Relaxed structures from a DFT study of Bi on Al's site in LaAlO3 (R-3c)

They can include metastable forms and reference structures, such as a clean host or a free molecule. Learned potentials proposed many of the starting structures, and made any amorphous part.

A periodic cell (Al39BiLa40O120), relaxed in r2SCAN:
200
Lattice="-2.6844 -4.6495 13.1107 8.0532 7.7492 8.7405 -13.4219 1.5498 4.3702" pbc="T T T"
O 1.446 2.336 3.194
La -5.38 -0.001 3.294
O -1.251 2.125 3.26
La -0.006 -0.01 3.393
O -2.856 -0.106 3.482
Bi -13.42 1.55 4.371
Al -8.044 1.563 4.365
Al -2.698 1.551 4.383
O -9.516 0.953 5.43
O -2.577 3.175 5.361
O 2.737 3.17 5.369
O 1.239 0.925 5.464
O -4.152 1.009 5.484
La -5.377 3.117 5.465
La -0.003 3.098 5.482
O -6.832 0.733 5.581
O -1.441 0.739 5.568
Al -5.365 0.013 6.556
Al -0.001 0 6.582
Al -2.684 4.648 6.556
Al 2.67 4.639 6.55
O -3.884 -0.699 7.492
O -6.624 3.888 7.55
La -2.688 1.551 7.637
O -9.307 3.73 7.646
O -3.938 3.693 7.618
O 1.422 3.717 7.642
O -1.254 3.909 7.568
O 4.102 3.884 7.557
La 5.306 6.146 7.627
O -6.58 -0.952 7.67
O -1.234 -0.928 7.672
O -0.075 1.491 7.737
La -8.053 1.559 7.65
O 2.622 6.125 7.733
O -10.707 1.455 7.827
O -5.458 1.48 7.766
Al -8.053 -1.551 8.741
Al -2.702 -1.527 8.719
Al -5.37 3.103 8.731
Al 0.001 3.097 8.739
Al -10.729 3.099 8.758
O -4.222 -2.073 9.701
O -8.011 0.094 9.715
O -2.628 0.081 9.736
O -5.277 4.732 9.663
O 0.08 4.7 9.747
La -5.399 0.033 9.82
La -0.008 0.027 9.827
O -13.354 0.057 9.763
O -1.421 2.475 9.833
La -8.069 4.642 9.829
La -2.676 4.633 9.813
La 2.675 4.638 9.835
O 1.195 7.138 9.785
O -1.474 -2.36 9.937
La -10.729 0.003 9.861
O -4.106 2.326 9.924
O 1.255 2.283 9.911
O -6.798 2.504 9.861
O -1.453 6.912 9.931
O -6.877 -2.325 9.976
O -9.481 2.348 9.975
O 3.793 6.871 9.995
O 6.306 7.239 9.965
Al -5.432 -3.053 10.854
Al 2.685 1.549 10.926
Al -8.065 1.554 10.941
Al -2.68 1.568 10.919
Al -5.378 6.107 10.878
Al 0.017 6.189 10.909
Al 5.292 6.174 10.977
O -3.952 -3.716 11.593
O -11.973 0.821 11.926
O -6.635 0.789 11.914
O -1.259 0.78 11.911
O -6.666 5.1 11.916
O -3.906 5.353 11.872
O 1.457 5.466 11.91
La -13.414 -1.545 12.006
La -8.071 -1.547 12.027
La -2.696 -1.451 11.957
O -9.31 0.58 12.014
O 1.429 0.601 11.992
O -3.952 0.65 12.014
La -10.731 3.097 12.031
La -5.364 3.069 12.016
La 0.005 3.099 12.01
O 4.137 5.192 12.034
O -1.225 5.271 12.027
La -2.598 7.649 11.987
O -10.824 -1.631 12.127
O -5.433 -1.597 12.121
O -0.092 -1.62 12.145
O -2.705 3.011 12.126
O 2.58 3.024 12.117
O -0.062 7.687 12.097
O -8.169 2.976 12.18
O -5.537 7.335 12.159
Al -10.74 0.006 13.115
Al -5.386 0.022 13.116
Al 0.002 0.025 13.114
Al -8.055 4.624 13.109
Al -2.667 4.627 13.106
Al 2.687 4.643 13.108
O 0.116 1.673 14.043
O -7.99 -3.039 14.126
O -2.524 -2.685 14.063
O -10.632 1.625 14.105
O -5.35 1.638 14.096
O -2.617 6.245 14.102
O -7.962 6.269 14.077
O 2.773 6.279 14.097
La -5.453 -3.004 14.234
O -6.827 -0.623 14.195
O -12.189 -0.542 14.19
La -8.059 1.551 14.212
La -2.689 1.581 14.206
La 2.678 1.55 14.192
O -9.482 4.048 14.231
O -4.101 3.998 14.209
O 1.257 4.068 14.209
La 0.017 6.194 14.193
La 5.363 6.19 14.217
O -9.51 -0.818 14.313
O -1.388 -0.452 14.306
O 3.921 3.827 14.297
O -6.794 3.869 14.312
O -1.418 3.859 14.308
La -5.359 6.099 14.265
O -4.149 -0.7 14.353
O -4.104 8.356 14.633
Al -13.343 -1.525 15.245
Al -8.069 -1.541 15.313
Al -2.676 -1.458 15.344
Al -5.373 3.081 15.303
Al 0.011 3.094 15.282
Al -2.621 7.7 15.37
O -11.845 -2.222 16.229
O 1.428 2.301 16.248
O -1.174 6.975 16.246
O -14.357 -2.593 16.251
O -6.601 -2.265 16.292
O -3.947 2.32 16.298
O -9.308 2.366 16.312
O -6.577 7.007 16.285
O -9.247 -2.49 16.439
La -10.727 0.014 16.39
La -5.377 0.016 16.412
La 0.013 0.006 16.395
O -1.255 2.144 16.361
O -6.631 2.173 16.39
La -8.044 4.622 16.395
La -2.654 4.614 16.404
La 2.676 4.644 16.363
O -8.131 -0.052 16.476
O -5.425 4.567 16.487
O -0.042 4.555 16.508
O 5.301 4.592 16.459
O -3.828 6.719 16.525
O -2.774 -0.084 16.561
Al -2.684 1.544 17.492
Al 2.675 1.548 17.465
Al -8.054 1.551 17.483
Al -5.35 6.175 17.505
O 2.654 3.193 18.395
O -10.675 -1.478 18.491
O -7.977 3.157 18.485
O -2.596 3.169 18.455
La -13.359 -1.495 18.595
O -9.475 0.93 18.58
O 1.252 0.918 18.576
O -4.116 0.954 18.605
La -5.364 3.098 18.587
La -0.001 3.09 18.575
O -6.819 5.575 18.55
O -1.473 5.601 18.552
O -6.799 0.739 18.655
O -12.157 0.762 18.665
O -1.429 0.76 18.673
O -4.169 5.346 18.732
Al -8.052 4.647 19.641
Al -10.724 0.009 19.673
Al -2.688 4.634 19.667
O -1.22 3.915 20.642
La -8.052 1.547 20.74
O -3.901 3.637 20.738
O -6.612 3.909 20.654
La -2.675 1.531 20.759
O -9.294 3.723 20.757
O 1.461 3.696 20.793
O -10.793 1.477 20.852
O -5.477 1.472 20.862
Al -5.355 3.097 21.84
Al -0.009 3.085 21.858
O -5.194 4.754 22.74
La -8.048 4.655 22.829
La -2.671 4.646 22.928
O -9.501 2.31 23.027
O -6.802 2.524 22.964

A periodic cell (Al15BiLa16O48, charge +1, atomic moments summing to 0.9 μB), relaxed in r2SCAN with forces of up to 0.20 eV/Å left:
80
Lattice="-5.3688 3.0997 8.7405 -5.3688 -3.0997 -8.7405 0 -6.1993 8.7405" pbc="T T T"
La -5.371 -3.124 -5.331
Al -2.698 -1.547 -4.359
O -4.116 -2.325 -3.348
O -5.388 -4.689 -3.198
O -6.787 -2.418 -3.249
Al -5.389 -3.093 -2.173
La -2.782 -1.609 -1.159
O -5.388 -1.499 -1.161
La -5.343 -6.051 -1.115
O -3.983 -3.776 -1.102
La -8.001 -1.576 -1.109
O -6.655 -3.855 -0.996
Al -2.697 -4.648 0.008
Al -5.382 0.001 0.009
Bi -0.016 0 0.009
O -1.724 -0.887 0.906
O -6.874 -0.747 0.945
O -4.1 -5.495 0.973
O -6.793 -5.627 1.052
La -5.396 -3.09 1.105
O -2.768 -3.214 1.238
O -9.489 -1.205 1.219
O -4.244 -0.922 1.207
O -7.943 -3.236 1.262
O -5.31 -7.796 1.5
Al -5.382 -6.137 2.244
Al -8.019 -1.583 2.236
Al -2.757 -1.579 2.234
O -5.402 -4.506 3.125
O -8.161 0.102 3.148
O -1.211 -2.183 3.202
O -2.641 0.091 3.163
La -8.052 -4.657 3.276
La -2.723 -4.619 3.301
O -6.584 -2.114 3.29
La -5.369 0.011 3.286
O -3.946 -6.745 3.372
O -6.67 -6.855 3.458
O -9.252 -2.369 3.479
O -3.92 -2.298 3.484
Al -5.383 -3.098 4.38
Al -0.012 -3.098 4.378
Al -2.698 1.552 4.379
O -6.845 -3.898 5.28
O -1.509 -3.825 5.279
O -4.092 0.657 5.299
O -6.818 0.551 5.392
La -5.392 -6.203 5.467
O -4.182 -4.078 5.474
La -8.046 -1.573 5.462
La -2.709 -1.538 5.484
O -8.119 -6.289 5.598
O -2.604 -6.295 5.616
O -9.551 -4.011 5.556
O -5.366 -1.69 5.637
Al -8.009 -4.619 6.528
Al -2.743 -4.609 6.523
Al -5.38 -0.058 6.515
O -5.446 1.599 7.263
O -1.273 -4.993 7.536
O -7.995 -2.982 7.519
O -2.825 -2.96 7.5
O -6.521 -5.274 7.553
La -5.372 -3.104 7.658
O -3.972 -0.575 7.709
O -3.892 -5.446 7.811
O -6.661 -0.7 7.787
O -9.044 -5.309 7.854
Al -2.696 -1.548 8.751
O -4.109 -2.34 9.755
O -5.378 -4.696 9.915
La -7.986 -4.589 9.92
La -2.767 -4.624 9.87
O -6.781 -2.418 9.862
La -5.422 -0.14 9.874
Al -5.376 -3.104 10.932
O -3.974 -3.775 12.006
O -5.375 -1.506 11.953
O -6.651 -3.868 12.106
La -5.39 -3.074 14.089

A periodic cell (Al15BiLa16O48, charge +2), relaxed in HSE06:
80
Lattice="-5.3688 3.0997 8.7405 -5.3688 -3.0997 -8.7405 0 -6.1993 8.7405" pbc="T T T"
La -5.367 -3.1 -5.351
Al -2.685 -1.55 -4.369
O -5.231 -4.637 -3.284
O -6.768 -2.433 -3.276
O -4.092 -2.206 -3.266
Al -5.369 -3.1 -2.192
La -5.342 -6.053 -1.123
O -6.66 -3.977 -1.114
O -3.978 -3.786 -1.102
La -7.936 -1.65 -1.119
O -5.48 -1.563 -1.09
La -2.832 -1.601 -1.122
Al -2.686 -4.65 0.001
Al -5.37 0 0.001
Bi -0.001 0 0.001
O -6.762 -5.596 1.043
O -2.498 -3.045 1.031
O -5.014 -7.662 1.124
O -7.848 -3.132 1.125
La -5.368 -3.099 1.136
O -4.159 -0.917 1.141
O -6.835 -0.631 1.053
O -4.085 -5.217 1.15
O -9.505 -1.099 1.153
O -1.566 -0.497 1.168
Al -5.366 -6.156 2.216
Al -8.016 -1.577 2.219
Al -2.726 -1.568 2.22
O -6.642 -7.17 3.213
O -1.226 -2.174 3.228
O -8.252 0.017 3.24
O -3.962 -6.79 3.342
La -2.693 -4.656 3.297
La -8.054 -4.639 3.291
O -5.597 -4.649 3.295
O -9.268 -2.494 3.332
O -3.932 -2.534 3.272
O -6.593 -2.146 3.283
La -5.364 -0.006 3.294
O -2.897 -0.047 3.359
Al -5.37 -3.1 4.371
Al -0.001 -3.1 4.371
Al -2.685 1.55 4.371
O -7.842 -6.152 5.383
O -1.471 -3.706 5.411
O -5.142 -1.551 5.448
La -2.686 -1.561 5.449
La -8.046 -1.544 5.444
O -6.777 0.591 5.401
La -5.375 -6.195 5.451
O -2.487 -6.216 5.502
O -4.146 -4.054 5.459
O -9.514 -4.026 5.514
O -6.807 -3.666 5.47
O -4.097 0.97 5.53
Al -8.013 -4.631 6.522
Al -2.723 -4.623 6.524
Al -5.374 -0.044 6.526
O -9.173 -5.703 7.574
O -6.58 -5.282 7.602
O -1.234 -5.101 7.589
La -5.371 -3.102 7.606
O -2.891 -3.068 7.616
O -6.654 -0.982 7.593
O -5.725 1.461 7.619
O -3.904 -5.569 7.69
O -8.241 -3.155 7.711
O -3.977 -0.604 7.699
Al -2.685 -1.55 8.742
O -5.259 -4.637 9.833
O -6.761 -2.414 9.844
La -7.91 -4.599 9.864
La -2.803 -4.547 9.86
O -4.08 -2.223 9.856
La -5.396 -0.147 9.868
Al -5.37 -3.099 10.934
O -6.647 -3.994 12.008
O -3.971 -3.768 12.018
O -5.509 -1.563 12.028
La -5.371 -3.101 14.093

A periodic cell (Al15BiLa16O48, charge +1, net moment 1 μB), relaxed in HSE06:
80
Lattice="-5.3688 3.0997 8.7405 -5.3688 -3.0997 -8.7405 0 -6.1993 8.7405" pbc="T T T"
La -5.367 -3.099 -5.384
Al -8.052 -1.549 -4.371
O -5.234 -4.634 -3.288
O -6.763 -2.427 -3.277
O -4.087 -2.209 -3.266
Al -5.366 -3.099 -2.194
La -5.339 -6.065 -1.112
O -6.654 -3.98 -1.118
O -3.974 -3.781 -1.106
La -7.946 -1.643 -1.106
O -5.483 -1.561 -1.094
La -2.816 -1.594 -1.109
Al -8.052 -4.649 -0.001
Bi -10.736 0 0
Al -5.367 0.001 -0.001
O -6.763 -5.606 1.03
O -2.484 -3.041 1.017
O -6.84 -0.623 1.04
O -7.814 -3.157 1.141
La -5.364 -3.097 1.132
O -4.963 -7.59 1.165
O -4.077 -5.174 1.166
O -9.467 -1.178 1.194
O -4.193 -0.932 1.155
O -1.648 -0.487 1.213
Al -5.357 -6.146 2.221
Al -8.01 -1.585 2.223
Al -2.732 -1.566 2.224
O -6.643 -7.186 3.201
O -1.205 -2.17 3.214
O -8.264 0.029 3.229
La -2.678 -4.658 3.294
La -8.059 -4.65 3.288
O -5.618 -4.644 3.293
O -3.919 -2.554 3.271
O -6.577 -2.126 3.282
La -5.365 0.007 3.29
O -3.957 -6.757 3.378
O -9.238 -2.512 3.371
O -2.923 -0.061 3.398
Al -10.736 -3.099 4.37
Al -5.367 -3.099 4.369
Al -8.051 1.55 4.369
O -7.811 -6.137 5.341
La -5.369 -6.206 5.449
O -1.496 -3.687 5.369
O -5.116 -1.554 5.446
La -8.057 -1.541 5.445
O -6.777 0.559 5.361
O -2.469 -6.228 5.511
O -4.158 -4.073 5.457
O -9.53 -4.029 5.525
O -6.815 -3.644 5.468
La -2.675 -1.549 5.451
O -4.091 0.988 5.539
Al -8.002 -4.632 6.515
Al -2.724 -4.614 6.516
Al -5.377 -0.052 6.518
O -9.085 -5.71 7.528
O -1.268 -5.02 7.546
O -6.54 -5.266 7.583
La -5.371 -3.1 7.607
O -2.921 -3.042 7.598
O -6.657 -1.024 7.573
O -5.772 1.39 7.575
O -3.894 -5.575 7.699
O -8.25 -3.157 7.722
O -3.971 -0.593 7.709
Al -8.051 -1.55 8.74
La -7.919 -4.605 9.848
O -5.251 -4.637 9.833
La -2.788 -4.554 9.846
O -6.761 -2.417 9.845
O -4.08 -2.218 9.857
La -5.394 -0.132 9.851
Al -5.368 -3.099 10.933
O -6.647 -3.99 12.005
O -3.971 -3.771 12.016
O -5.5 -1.564 12.027
La -5.366 -3.1 14.122

A periodic cell (Al15BiLa16O48), relaxed in HSE06:
80
Lattice="-5.3688 3.0997 8.7405 -5.3688 -3.0997 -8.7405 0 -6.1993 8.7405" pbc="T T T"
La -5.37 -3.098 -5.436
O -5.24 -4.637 -3.294
O -6.761 -2.424 -3.288
O -4.082 -2.214 -3.271
Al -5.367 -3.1 -2.207
La -5.345 -6.077 -1.11
O -6.655 -3.981 -1.128
O -3.976 -3.777 -1.112
La -7.956 -1.635 -1.104
O -5.489 -1.561 -1.106
La -2.806 -1.59 -1.108
O -6.765 -5.618 1.005
O -2.473 -3.04 0.998
O -6.845 -0.619 1.021
O -7.788 -3.18 1.147
La -5.365 -3.098 1.117
O -4.925 -7.553 1.213
O -4.072 -5.145 1.17
O -9.448 -1.237 1.227
O -4.219 -0.946 1.153
O -1.701 -0.476 1.259
Al -5.35 -6.138 2.22
Al -8.008 -1.596 2.221
Al -2.743 -1.564 2.223
O -6.65 -7.197 3.184
O -1.195 -2.168 3.201
O -8.276 0.04 3.21
La -8.068 -4.663 3.272
La -2.663 -4.659 3.28
O -5.639 -4.639 3.278
O -3.915 -2.571 3.258
O -6.567 -2.11 3.274
La -5.372 0.02 3.275
O -3.955 -6.723 3.413
O -9.215 -2.53 3.4
O -2.955 -0.072 3.427
Al -5.368 -3.1 4.358
O -7.786 -6.125 5.296
O -1.517 -3.677 5.326
O -6.776 0.528 5.311
La -5.367 -6.221 5.443
O -4.169 -4.092 5.437
O -5.095 -1.56 5.435
La -8.073 -1.539 5.438
La -2.666 -1.539 5.445
O -2.448 -6.239 5.519
O -9.547 -4.041 5.527
O -6.823 -3.627 5.455
O -4.091 1.006 5.544
Al -7.988 -4.633 6.497
Al -2.733 -4.6 6.499
Al -5.388 -0.067 6.501
O -8.996 -5.719 7.489
O -1.319 -4.927 7.532
O -6.671 -1.074 7.539
O -5.829 1.314 7.539
O -6.5 -5.248 7.557
La -5.373 -3.101 7.605
O -2.963 -3.004 7.561
O -3.891 -5.579 7.695
O -8.266 -3.163 7.721
O -3.974 -0.578 7.713
Al -5.366 -6.197 8.728
Al -8.052 -1.554 8.728
Al -2.688 -1.549 8.728
La -7.939 -4.614 9.824
O -5.246 -4.641 9.828
La -2.772 -4.568 9.819
O -6.764 -2.424 9.835
O -4.081 -2.217 9.85
La -5.393 -0.114 9.826
Al -5.369 -3.101 10.923
O -6.652 -3.984 11.995
O -3.979 -3.774 12.012
O -5.496 -1.566 12.017
Al -8.051 -4.649 13.102
Al -2.685 -4.649 13.101
Al -5.368 -0.001 13.102
La -5.364 -3.102 14.136
Bi -5.368 -3.101 17.456

A periodic cell (Al15BiLa16O48, charge +2), relaxed in DD-RSH-CAM:
80
Lattice="-5.3688 3.0997 8.7405 -5.3688 -3.0997 -8.7405 0 -6.1993 8.7405" pbc="T T T"
La -5.369 -3.098 -5.347
Al -2.685 -1.55 -4.369
O -5.233 -4.637 -3.284
O -6.768 -2.433 -3.275
O -4.092 -2.208 -3.265
Al -5.369 -3.101 -2.191
La -5.344 -6.052 -1.127
O -6.66 -3.974 -1.114
O -3.979 -3.787 -1.103
La -7.934 -1.646 -1.122
O -5.477 -1.563 -1.091
La -2.827 -1.602 -1.123
Al -2.685 -4.65 0.001
Al -5.37 0 0.001
Bi -0.001 0 0.001
O -6.763 -5.588 1.049
O -2.507 -3.049 1.037
O -5.033 -7.667 1.121
O -4.084 -5.227 1.144
O -7.857 -3.13 1.122
La -5.367 -3.101 1.135
O -9.501 -1.082 1.149
O -4.154 -0.913 1.136
O -6.827 -0.637 1.058
O -1.552 -0.511 1.163
Al -5.364 -6.157 2.216
Al -8.019 -1.577 2.217
Al -2.726 -1.566 2.219
O -6.643 -7.16 3.219
O -1.233 -2.179 3.234
O -8.242 0.012 3.247
O -3.961 -6.798 3.336
La -2.695 -4.652 3.295
La -8.049 -4.639 3.294
O -5.581 -4.649 3.294
O -9.276 -2.489 3.328
O -3.938 -2.52 3.273
O -6.601 -2.158 3.283
La -5.362 -0.007 3.293
O -2.889 -0.043 3.353
Al -5.37 -3.1 4.371
Al -0.001 -3.1 4.371
Al -2.685 1.55 4.371
O -7.851 -6.158 5.389
La -5.379 -6.193 5.448
O -1.464 -3.711 5.415
O -5.158 -1.551 5.449
La -2.69 -1.562 5.449
La -8.044 -1.547 5.447
O -6.778 0.599 5.406
O -2.497 -6.212 5.496
O -9.506 -4.021 5.508
O -4.138 -4.042 5.46
O -6.801 -3.68 5.47
O -4.096 0.96 5.523
Al -8.013 -4.634 6.523
Al -2.721 -4.622 6.525
Al -5.375 -0.043 6.527
O -9.187 -5.689 7.58
O -6.585 -5.287 7.606
O -1.238 -5.119 7.593
La -5.371 -3.099 7.607
O -2.883 -3.07 7.621
O -6.655 -0.973 7.598
O -5.706 1.468 7.621
O -3.912 -5.564 7.683
O -8.233 -3.151 7.705
O -3.977 -0.611 7.693
Al -2.685 -1.55 8.741
O -5.262 -4.637 9.833
O -6.761 -2.414 9.845
La -7.912 -4.598 9.866
La -2.804 -4.554 9.864
O -4.079 -2.226 9.856
La -5.396 -0.149 9.869
Al -5.371 -3.099 10.933
O -6.647 -3.992 12.008
O -3.972 -3.767 12.017
O -5.506 -1.563 12.026
La -5.371 -3.102 14.089

A periodic cell (Al15BiLa16O48, charge +1, net moment 1 μB), relaxed in DD-RSH-CAM:
80
Lattice="-5.3688 3.0997 8.7405 -5.3688 -3.0997 -8.7405 0 -6.1993 8.7405" pbc="T T T"
La -5.367 -3.098 -5.379
Al -8.051 -1.549 -4.371
O -5.232 -4.634 -3.287
O -6.764 -2.431 -3.276
O -4.089 -2.208 -3.266
Al -5.366 -3.099 -2.194
La -5.342 -6.064 -1.114
O -6.653 -3.979 -1.118
O -3.972 -3.778 -1.107
La -7.944 -1.639 -1.109
O -5.483 -1.562 -1.095
La -2.812 -1.594 -1.113
Al -8.051 -4.649 -0.001
Bi -10.736 0 -0.001
Al -5.367 0.001 -0.001
O -6.766 -5.599 1.037
O -2.49 -3.046 1.024
O -6.832 -0.626 1.046
O -7.82 -3.155 1.136
La -5.365 -3.099 1.13
O -4.189 -0.93 1.15
O -4.98 -7.593 1.165
O -4.076 -5.182 1.159
O -9.461 -1.164 1.192
O -1.639 -0.502 1.209
Al -5.355 -6.148 2.219
Al -8.013 -1.586 2.222
Al -2.732 -1.563 2.223
O -6.643 -7.177 3.209
O -1.212 -2.172 3.222
O -8.256 0.024 3.236
La -2.678 -4.653 3.293
La -8.055 -4.648 3.288
O -5.603 -4.645 3.292
O -3.925 -2.54 3.272
O -6.584 -2.136 3.282
La -5.365 0.007 3.29
O -3.954 -6.763 3.373
O -9.245 -2.51 3.365
O -2.917 -0.055 3.391
Al -10.736 -3.099 4.369
Al -5.367 -3.099 4.37
Al -8.051 1.55 4.369
O -7.818 -6.143 5.348
La -5.37 -6.205 5.449
O -1.489 -3.689 5.374
O -5.131 -1.553 5.447
La -8.056 -1.544 5.446
O -6.78 0.565 5.366
O -2.478 -6.222 5.503
O -4.15 -4.062 5.457
O -9.523 -4.026 5.517
O -6.809 -3.658 5.467
La -2.679 -1.551 5.451
O -4.091 0.979 5.53
Al -8.002 -4.635 6.516
Al -2.721 -4.613 6.518
Al -5.379 -0.05 6.52
O -9.094 -5.696 7.531
O -1.273 -5.034 7.548
O -6.545 -5.268 7.589
La -5.369 -3.099 7.609
O -2.914 -3.043 7.603
O -6.658 -1.017 7.579
O -5.754 1.393 7.575
O -3.902 -5.573 7.692
O -8.244 -3.152 7.715
O -3.968 -0.599 7.702
Al -8.051 -1.549 8.74
O -5.251 -4.636 9.834
La -2.79 -4.559 9.848
O -6.762 -2.42 9.846
La -7.922 -4.605 9.851
O -4.081 -2.218 9.857
La -5.393 -0.134 9.854
Al -5.368 -3.099 10.933
O -6.645 -3.99 12.005
O -3.97 -3.768 12.015
O -5.501 -1.565 12.026
La -5.367 -3.101 14.118

A periodic cell (Al15BiLa16O48), relaxed in DD-RSH-CAM:
80
Lattice="-5.3688 3.0997 8.7405 -5.3688 -3.0997 -8.7405 0 -6.1993 8.7405" pbc="T T T"
La -5.369 -3.095 -5.431
O -5.24 -4.636 -3.293
O -6.761 -2.427 -3.287
O -4.083 -2.214 -3.27
Al -5.367 -3.1 -2.206
La -5.347 -6.076 -1.112
O -6.654 -3.98 -1.129
O -3.975 -3.773 -1.113
La -7.954 -1.63 -1.106
O -5.489 -1.562 -1.107
La -2.801 -1.588 -1.109
O -6.768 -5.614 1.009
O -2.478 -3.045 1.002
O -6.839 -0.621 1.025
O -7.794 -3.178 1.142
La -5.367 -3.102 1.117
O -4.216 -0.945 1.147
O -4.938 -7.552 1.215
O -4.071 -5.152 1.164
O -9.44 -1.229 1.228
O -1.696 -0.49 1.258
Al -5.349 -6.139 2.219
Al -8.009 -1.598 2.221
Al -2.743 -1.563 2.222
O -6.651 -7.19 3.19
O -1.198 -2.17 3.207
O -8.27 0.037 3.215
La -8.064 -4.659 3.274
La -2.663 -4.655 3.279
O -5.626 -4.64 3.278
O -3.921 -2.56 3.258
O -6.572 -2.118 3.274
La -5.37 0.02 3.276
O -3.952 -6.729 3.408
O -9.223 -2.528 3.395
O -2.948 -0.067 3.421
Al -5.368 -3.1 4.358
O -7.792 -6.131 5.301
O -1.511 -3.678 5.331
O -6.78 0.532 5.316
La -5.367 -6.22 5.443
O -4.163 -4.084 5.438
O -5.108 -1.559 5.436
La -8.072 -1.544 5.439
La -2.671 -1.542 5.445
O -2.455 -6.237 5.513
O -9.542 -4.039 5.52
O -6.817 -3.639 5.455
O -4.09 0.999 5.537
Al -7.988 -4.635 6.498
Al -2.732 -4.598 6.499
Al -5.389 -0.066 6.501
O -9.001 -5.706 7.49
O -1.326 -4.936 7.529
O -6.672 -1.067 7.546
O -5.815 1.314 7.536
O -6.504 -5.25 7.564
La -5.371 -3.098 7.606
O -2.958 -3.006 7.567
O -3.898 -5.578 7.691
O -8.262 -3.158 7.717
O -3.971 -0.582 7.709
Al -5.366 -6.197 8.728
Al -8.052 -1.554 8.728
Al -2.688 -1.548 8.728
La -7.943 -4.615 9.824
O -5.246 -4.64 9.83
La -2.773 -4.573 9.82
O -6.765 -2.428 9.835
La -5.393 -0.118 9.828
O -4.082 -2.217 9.851
Al -5.369 -3.1 10.922
O -6.651 -3.984 11.994
O -3.978 -3.77 12.01
O -5.496 -1.567 12.017
Al -8.051 -4.65 13.102
Al -2.684 -4.649 13.101
Al -5.368 -0.001 13.102
La -5.366 -3.104 14.13
Bi -5.369 -3.1 17.457
